tetragonal NbTi2InB (niobium titanium indium boride) in #123 by AM05 => volume per atom 16.1 Å3/atom
rhombohedral Cu3Sn2S2 (copper tin sulfide) in #166 by SG4 => volume per atom 16.9 Å3/atom
monoclinic Bi2Ir2SSe in #4 by r²SCAN+D3(BJ) => volume per atom 20.2 Å3/atom
CsRb2Cl3 in P-3m1 by HSE06 => volume per atom 39.0 Å3/atom
trigonal GaAl2P3 (gallium aluminum phosphide) in #156, -1.6% uniaxial strain along [0001] by PET-OMAD-S+D3(BJ) (machine-learned potential) => volume per atom 19.7 Å3/atom
Hg2Mg4SeTe5 in P3m1, +0.8% uniaxial strain along [11-20] by PBEsol => volume per atom 32.8 Å3/atom
hexagonal BrCdHO in #186 by AM05 => volume per atom 16.4 Å3/atom
monoclinic Al2INaS3 in #8 by PBEsol => volume per atom 26.2 Å3/atom
B3 beryllium selenide, -1.2% biaxial strain in the (111) plane by HSE06 => volume per atom 16.7 Å3/atom
Pt3SiGe in Cmcm by HISS => volume per atom 15.3 Å3/atom
Y2BiO2 in I4/mmm by mBEEF => volume per atom 20.3 Å3/atom
layered lithium manganese(III) oxide by MS-PBEl (remark: not the ground state) => volume per atom 9.5 Å3/atom; vs experiment: LiMnO2 (Pmmn): volume = 9.23 Å³/atom (diffraction)
monoclinic intermetallic Co2Fe3 in #12 by r2SCAN => volume per atom 11.4 Å3/atom
triclinic AgInSe2SnTe2 in #1 by r2SCAN => volume per atom 32.0 Å3/atom
SiS2 in Pna21 by PET-OMat-S+D3(BJ) (machine-learned potential) => volume per atom 21.1 Å3/atom; vs experiment: SiS2 (I-42d): volume = 21.34 Å³/atom (diffraction)
hexagonal GeInN2Zr4 in #187 by r²SCAN+D3(BJ)-ATM => volume per atom 16.5 Å3/atom
cubic NaTl2AlF6 (sodium thallium aluminum fluoride) in #225 by r2SCAN => volume per atom 14.3 Å3/atom
tetragonal F4O2Rb2Te in #87 by SevenNet-l3i5 (machine-learned potential) => volume per atom 20.8 Å3/atom
barium-I, -1.5% biaxial strain in the (001) plane by HSE06 => volume per atom 66.2 Å3/atom; vs experiment: unstrained Ba (Im-3m): volume = 63.44 Å³/atom (300 K, diffraction)
MgZn2SeTe2 in I-4m2 by PET-OMAD-S (machine-learned potential) => volume per atom 27.6 Å3/atom
orthorhombic ditungsten nitride in #59 by SevenNet-0 (machine-learned potential) => volume per atom 12.3 Å3/atom
fluorite-type CoSi2 in Fm-3m, -3% uniaxial strain along [111] by PBEsol => volume per atom 12.3 Å3/atom; vs experiment: unstrained CoSi2 (Fm-3m): volume = 12.87 Å³/atom (diffraction)
Ti2NbZn3 in P4/mmm by r2SCAN => volume per atom 15.4 Å3/atom
rhombohedral Al6Si5 (aluminum silicide) in #167, -2.4% biaxial strain in the (0001) plane by WC => volume per atom 18.5 Å3/atom